formula  space group  system  functional  remark  result  experiment
rhombohedral lithium silver indium chloride (Li₂AgInCl₆)  #146  neutral vacancy on the lithium sublattice (V_Li) (site 1 of 2), 30-atom cell, from the pure elements  HSE06 hybrid DFT  doubtful: it includes the strain energy of another functional's geometry  formation energy E_f 4.7 eV  -
zircon scandium orthovanadate  -  hafnium-on-vanadium substitution (Hf_V), 1 in 8  r2SCAN meta-GGA  -  computed maximum gap around the Fermi energy 3.004 eV; computed E_gap (HOMO-LUMO) 0.000 eV  undoped ScVO4 (I41/amd): optical gap 3.49 eV (77 K, lowest band of the luminescence excitation spectrum)
hexagonal barium zirconium ruthenium oxide (Ba₃ZrRu₂O₉)  #194  -  PBEsol+DMFT  -  largest persistent d-electron local moment in the paramagnet 0.989 μ_B; largest unscreened (instantaneous) d-shell local moment 1.689 μ_B  -
tetragonal hafnium tin antimonide (Hf₅SnSb₂)  #140  (101) facet, 12.5 Å film  DFT (PBEsol)  -  surface energy 1.4 J/m^2  -
hexagonal nickel hafnium germanide (Ni₆HfGe₄)  #187  iron-on-nickel substitution (Fe_Ni) (11-fold site), 1 in 18  HSE12s  -  electronic density of states near the Fermi level (within about 0.4 eV) 0.336 states/eV per atom  -
triclinic ordered Ge₀.₉₃₇₅Si₀.₀₆₂₅  #1  neutral vacancy on the germanium sublattice (V_Ge) (site 8 of 15), 32-atom cell, Ge-rich  optB86b-vdW  doubtful: it includes the strain energy of another functional's geometry  formation energy E_f 1.8 eV  -
MgMnSn4  Fmmm  neutral Mn vacancy, 24-atom cell, from the pure elements  DFT (PBEsol)  -  formation energy E_f 0.7 eV  -
monoclinic Mo₂S₂SeTe  #8  sheet, 1 layer  HSE06+D3  -  cleavage energy 0.4 J/m^2  -